Calculated properties

| Formula | Space group | System | Method | Remark | Result | measured |
|---|---|---|---|---|---|---|
| MgPb4S5 | R-3m | - | DFT-HSE06 | - | computed min. direct gap 1.069 eV; directionally averaged hole effective mass (harmonic mean) 0.187 mₑ | - |
| Ba4SbI5 | C2/m | - | DFT-HSE06 | - | formation energy per atom -1.92 eV atom⁻¹ | - |
| NaLiZrSe3 | C2/m | - | DFT (LDA) | doubtful: it includes the strain energy of another functional's geometry | formation energy per atom -1.32 eV atom⁻¹ | - |
| SiGeO4 | Cc | +0.8% biaxial strain in the (001) plane | DFT-PBEsol | - | lowest zone-center optical phonon frequency (negative if imaginary) 32.00 cm^-1; average ε∞ 2.473; polarization-averaged long-wavelength refractive index 1.572 | - |
| Hf4W | I4/m | - | HSEsol | - | atomic volume 20.8 Å³ per atom | - |
| Be2Ge2PBiAs2 | C2 | - | PET-OMat-S (machine-learned potential) | - | atomic volume 21.5 Å³ per atom | - |
| LuSc3O6 | R3 | - | HLE16 | - | average ε∞ 4.295; polarization-averaged long-wavelength refractive index 2.072; birefringence n∥ − n⊥ relative to the optic axis -0.076 | - |
| bismuth dioxide (BiO2) | C2/c | -2.4% uniaxial strain along [100] | DFT-r2SCAN | - | computed min. direct gap 1.781 eV | unstrained BiO2 (C2/c): optical gap = 2.0 eV (at an unstated temperature) |